DFT results

In the lab, Co (Fm-3m) shows a Young's modulus of 199.7 GPa (β (fcc), 298 K) and a C11 of 225 GPa (298 K). In the lab, Co (P63/mmc) shows a shear modulus of 75 GPa. When fcc cobalt is calculated with DFT (LDA), the N(EF) is 1.139 states/eV per atom, the average electron speed at the Fermi level is 3.825 10⁵ m/s, the spin polarisation near the Fermi level is -74.09 %, the Hill shear modulus is 128.0 GPa, the polycrystalline Young's modulus (Hill) is 330.0 GPa and the elastic stiffness c11 is 363.5 GPa. We ran DFT-r2SCAN on Ag2CoF4 [Pbam] and found that its largest local magnetic moment (spin contribution) is 2.760 Bohr magnetons. When magnesium oxide (-0.8% uniaxial strain along [111]) is calculated with rigid-ion Morse (force field), the total energy per atom referenced to zero strain is 0.497 meV/atom and the uniaxial tensile stress (negative in compression) is -2.075 GPa. When ordered Si0.5Ge0.5 [Pmma] is calculated with Tersoff (force field), the compression modulus is 86 GPa.